Calculated properties

Calculations on rock-salt HfC (Fm-3m) with DFT (LDA) yield a Poisson's ratio (Hill) of 0.204, a longitudinal sound speed in the polycrystalline material of 6.350 km/s, a polycrystalline shear wave velocity of 3.871 km/s and a Debye temperature from elastic wave velocities of 555.9 K. Experiment gives it a Poisson's ratio of 0.18 (cubic) and a Debye temperature of 549 K (calorimetric, per gram-atom of alloy, low-temperature heat capacity). Calculations on V2Ta Laves phase (#227) with DFT (PBE) yield a Poisson's ratio (Hill) of 0.409, a longitudinal sound speed in the polycrystalline material of 4.889 km/s, a polycrystalline shear wave velocity of 1.916 km/s and a Debye temperature from elastic wave velocities of 261.4 K. Experimentally, it has a Poisson's ratio of 0.375 (300 K, resonant ultrasound spectroscopy) and a Debye temperature of 295 K (polycrystal, from elastic constants, resonant ultrasound spectroscopy).